DFT results

1. rhombohedral BiAlO<sub>3</sub> in R3c: hybrid DFT (HSE06) calculated least direct gap 4.01 eV
2. ZrZn in Pm-3m: isotropic Eliashberg theory in PBEsol superconducting temperature by isotropic Eliashberg theory 0.0 K
3. PbBeGeO<sub>4</sub> in I-4: hybrid DFT (HSE06) (remark: without LO-TO splitting) highest zone-center phonon frequency 852 cm-1
4. strontium iodate (Sr(IO<sub>3</sub>)<sub>2</sub>) in Fdd2: r2SCAN+rVV10 volume 17 Å³/atom; vs expt.: Sr(IO3)2 (P-1): volume = 16.06 Å³/atom (296 K, diffraction)
5. KInI<sub>2</sub> in R-3m: DFT (r2SCAN) density 3.85 g/cm³, energy above competing phases 28 meV/atom, cohesive energy 2.54 eV/atom
6. SrAl<sub>2</sub>O(BO<sub>3</sub>)<sub>2</sub> in R32: DFT (r2SCAN) static dielectric constant 5
7. LaOBr3 in P21: r2SCAN+rVV10 with independent particles and HSE06's gap electronic permittivity by independent particles 5.00, Abbe number 8.2, spread of the onset of absorption between polarisations 0.42 eV, limiting solar efficiency of a film 500 nm thick 3.0 %, absorption coefficient at 589 nm 0.00 per μm
8. LiMoF<sub>6</sub> in P-1: r2SCAN+U volume 13 Å³/atom